Simulation summary

compound; symmetry; case; theory; remark; result; experimental value
rock-salt lithium fluoride; -; -; BEEF-vdW; -; Γ-point TO mode frequency 262 cm⁻¹; zone-centre TO phonon = 308 cm⁻¹ (300 K, absorption spectra)
AuCu3-type LuPd₃; -; -; optB88-vdW; -; atomic volume 16.9 Å³/atom; volume = 16.35 Å³/atom (diffraction)
SmPd₂Al₃; P6/mmm; -; DFT (PBE); -; atomic volume 18.1 Å³/atom; volume = 17.76 Å³/atom (diffraction)
rock-salt potassium bromide; -; -; B3LYP; -; "isotropic shear modulus 7.75 GPa; tensile modulus (isotropic) 19.5 GPa; polycrystalline Poisson's ratio ν 0.257; elastic tensor component C11 29.7 GPa; elastic tensor component C12 5.2 GPa; elastic tensor component C13 5.2 GPa"; shear modulus = 7.85 GPa, Young's modulus = 26.9 GPa (cubic, single crystal), Poisson's ratio = 0.276 (rock salt, single crystal, 300 K, Hill average of single-crystal constants, ultrasonic pulse), C11 = 34.5 GPa (NaCl type, single crystal, 298 K), C12 = 5.8 GPa (adiabatic)
TaMn₂; P6₃/mmc; -; BEEF-vdW; in its own antiferromagnetic order; total magnetic moment per atom 0.00 μ_B/atom; -
1T-zirconium diselenide; P3̄m1; -; r²SCAN+rVV10; -; formation energy -1.57 eV atom⁻¹; -
rock-salt magnesium sulfide; Fm3̄m; -; revTPSS; without LO-TO splitting; top zone-centre optical mode 239 cm⁻¹; highest zone-centre phonon = 240 cm⁻¹ (infrared spectroscopy)
B20 RuGe; -; -; BEEF-vdW; -; atomic volume 14.7 Å³/atom; -
rock-salt rubidium chloride; -; -; rev-vdW-DF2; without LO-TO splitting; top zone-centre optical mode 121 cm⁻¹; RbCl (Fm-3m): highest zone-centre phonon = 118 cm⁻¹ (film, far-infrared transmission)
Mg2Si; Fm-3m; -; DFT (r2SCAN); -; cell parameter a 6.341 Å; a = 6.34 Å (300 K)
CrF₂ (chromium(II) fluoride); P2₁/c; -; hybrid DFT (HSE06); -; "cell parameter a 3.595 Å; b lattice parameter 4.727 Å; unit-cell parameter c 5.536 Å; lattice parameter β 121.41 °"; a = 3.505 Å (diffraction cell quoted from ICSD 31827, on the paper's own axes)
Td-tungsten ditelluride; -; -; rev-vdW-DF2; -; local spin moment on W 0.00 Bohr magnetons; -
skutterudite LaRu₄P₁₂; -; -; r²SCAN+D3; -; atomic volume 15.3 Å³/atom; -
tetragonal CsAuBr3 perovskite; I4/mmm; -; r²SCANh; -; computed minimum direct energy gap 1.25 eV; band gap = 1.6 eV (optical measurement)
Ba₃ThSe₇; Imm2; -; r²SCAN+rVV10; -; computed band-gap energy 1.18 eV; -
ZnSeO₃ (zinc selenite); Pbca; -; vdW-DF-cx; -; "cell parameter a 6.209 Å; b lattice parameter 12.023 Å; unit-cell parameter c 7.124 Å"; a = 6.225, b = 11.976, c = 7.188 Å (diffraction, on the paper's own axes)
zincite (zinc oxide); -; -; PBE0; -; computed minimum direct energy gap 3.19 eV; band gap = 3.3 eV (hexagonal)
vacancy-ordered double perovskite rubidium hexabromotellurate; Fm3̄m; -; rev-vdW-DF2; -; formation energy -1.08 eV atom⁻¹; -
antifluorite Li2Te; Fm-3m; -; hybrid DFT (HSE06); -; atomic volume 22.6 Å³/atom; volume = 22.93 Å³/atom (diffraction)
Ti₂Ga; P6₃/mmc; -; RPBE; -; local spin moment on Ti 0.00 Bohr magnetons; -
Na2CdGe2S6; Cc; on the r2SCAN structure; QSGW with the vertex; -; computed minimum direct energy gap 4.35 eV; -
rutile chromium dioxide; -; -; r²SCAN0; -; total magnetic moment per atom 0.67 μ_B/atom; saturation moment per atom = 0.667 μB (rutile)
NH6AsO4; I-42d; -; DFT (PBEsol); -; electronic contribution to the dielectric constant 2.57; -
RbPb₂Cl₅; P2₁/c; -; vdW-DF2; -; "cell parameter a 9.195 Å; b lattice parameter 8.283 Å; unit-cell parameter c 12.948 Å; lattice parameter β 90.25 °"; -
orthopyroxene-type manganese metagermanate; -; -; PBE+U; in its own antiferromagnetic order; total magnetic moment per atom 0.00 μ_B/atom; -
Co₃Al₂Si₃O₁₂; Ia3̄d; -; r²SCAN+U; in its own antiferromagnetic order; total magnetic moment per atom 0.00 μ_B/atom; -
InTe; Fm-3m; -; optB88-vdW; -; Γ-point TO mode frequency 80.4 cm⁻¹; -
empressite (AgTe); -; -; vdW-DF-cx; -; atomic volume 24.9 Å³/atom; volume = 25.74 Å³/atom (diffraction)
YGa; Cmcm; -; DFT (PBEsol); -; formation energy -0.70 eV atom⁻¹; formation enthalpy = -140 kJ/mol (powder, high-temperature direct synthesis calorimetry)
Th3P4-type La₃Te₄; -; -; r²SCAN+D4; -; cell parameter a 9.675 Å; a = 9.628 Å (diffraction)
ZrO₂ (zirconia); P4₂/nmc; -; DFT-LDA; -; electronic contribution to the dielectric constant 5.60; electronic permittivity = 4.9 (tetragonal, orientation average)
chalcopyrite ZnGeP2; I-42d; -; DFT (r2SCAN); the highest of several in any direction; zone-center LO phonon frequency 403 cm⁻¹; -